compound  symmetry  system  theory  result  observed
ordered CsW1.5Mo1.5Te1.5Se1.5  P-6, hexagonal  temperature: 300  r2SCAN+rVV10  c-axis lattice thermal conductivity at 300 K from the Boltzmann transport equation with r2SCAN 5.06 W/(m K)  -
Zr7CeO16  I-4m2, tetragonal  temperature: 300  DFT (r2SCAN)  c-axis lattice thermal conductivity at 300 K from the Boltzmann transport equation with r2SCAN 2.33 W/(m K)  -
beryllium telluride  P63mc, hexagonal  temperature: 300  r2SCAN+rVV10  c-axis lattice thermal conductivity at 300 K from the Boltzmann transport equation with r2SCAN 47.18 W/(m K)  -
ordered Sn0.1Ge0.4Si0.5  I-4, tetragonal  temperature: 300  DFT (r2SCAN)  c-axis lattice thermal conductivity at 300 K from the Boltzmann transport equation with r2SCAN 32.28 W/(m K)  -
thortveitite-type scandium pyrosilicate  -  temperature: 300  DFT (r2SCAN)  c-axis lattice thermal conductivity at 300 K from the Boltzmann transport equation with r2SCAN 10.88 W/(m K); phonon thermal conductivity divided by linear expansion coefficient at 300 K from r2SCAN 3.85 MW/m  thermal conductivity 9.3 W/(m K) (polycrystal, 295 K, steady-state thermoreflectance)
LaCsSiO4  P212121, orthorhombic  temperature: 300  DFT (r2SCAN)  c-axis lattice thermal conductivity at 300 K from the Boltzmann transport equation with r2SCAN 0.78 W/(m K)  -
Y2CF2  P63mc, hexagonal  temperature: 300  DFT (r2SCAN)  c-axis lattice thermal conductivity at 300 K from the Boltzmann transport equation with r2SCAN 1.76 W/(m K)  -
MoSI  F-43m, cubic  temperature: 300  DFT (r2SCAN)  c-axis lattice thermal conductivity at 300 K from the Boltzmann transport equation with r2SCAN 4.19 W/(m K)  -
cristobalite-type BAsO4  I-4  temperature: 300, grain: 20  DFT (r2SCAN)  c-axis lattice thermal conductivity at 300 K from the Boltzmann transport equation with r2SCAN 37.00 W/(m K)  -
ThLiSbO  P4/nmm, tetragonal  temperature: 300  DFT (r2SCAN)  c-axis lattice thermal conductivity at 300 K from the Boltzmann transport equation with r2SCAN 3.15 W/(m K)  -
Nb3TiO6  R-3, rhombohedral  temperature: 300  DFT (r2SCAN)  c-axis lattice thermal conductivity at 300 K from the Boltzmann transport equation with r2SCAN 13.49 W/(m K); phonon thermal conductivity divided by linear expansion coefficient at 300 K from r2SCAN 2.44 MW/m  -
SnCdCs2Se4  C2/c, monoclinic  temperature: 300  r2SCAN+rVV10  c-axis lattice thermal conductivity at 300 K from the Boltzmann transport equation with r2SCAN 0.23 W/(m K)  -
MoWCs3N5  R3c, rhombohedral  temperature: 300  DFT (r2SCAN)  c-axis lattice thermal conductivity at 300 K from the Boltzmann transport equation with r2SCAN 0.96 W/(m K)  -
gallium monophosphide  -  temperature: 300  r2SCAN+rVV10  c-axis lattice thermal conductivity at 300 K from the Boltzmann transport equation with r2SCAN 107.25 W/(m K)  thermal conductivity 75.2 W/(m K) (300 K)